ScNaS2 (R-3m, #166) / optB86b-vdW / average volume per atom: 25 Å³/atom
Ti2TaSi3 (Pmmm, #47) / HSE06 / average volume per atom: 15 Å³/atom
SrCaAu2Zn2 (P-3m1, #164) / HSE06 / average volume per atom: 24 Å³/atom
Y4Au3Li (P4/mmm, #123) / HSE12s / average volume per atom: 24 Å³/atom
LaLu3N2Se2F2 (Cm, #8), biaxially strained by +0.5% in the (010) plane / r²SCAN / average volume per atom: 19 Å³/atom
wulfenite (PbMoO4) (I41/a), at 9 GPa / r²SCAN / average volume per atom: 14 Å³/atom [measured: PbMoO4 (I41/a) at ambient pressure: volume 14.90 Å³/atom (diffraction)]
CoAg3C6N6 (P-31m) / LDA (remark: doubtful: it relaxed to a cell whose proportions differ from the given one's by over 8%) / average volume per atom: 16 Å³/atom
MoIr2Cu (I4/mmm, #139) / r²SCAN / average volume per atom: 14 Å³/atom
ZrTiNi2Ge4 (P4mm, #99), external pressure of 20 GPa / rev-vdW-DF2 / average volume per atom: 14 Å³/atom
Cu2SnSiS4 (I-42m, #121) / r²SCAN / average volume per atom: 20 Å³/atom
CsY2TlTe4 (P-6m2, #187) / MACE-MPA-0 (machine-learned potential) / average volume per atom: 38 Å³/atom
Zr4C3N (Pm-3m, #221) / rev-vdW-DF2 / average volume per atom: 13 Å³/atom
MgHg3S3Se (R3m, #160) / PBEsol / average volume per atom: 26 Å³/atom
NaAgBr2 (R-3m, #166) / LDA / average volume per atom: 23 Å³/atom
BaCaOTe (P6_3mc, #186) / HSE06 / average volume per atom: 31 Å³/atom
RbLiCdTe2 (I-4m2, #119) / LDA / average volume per atom: 29 Å³/atom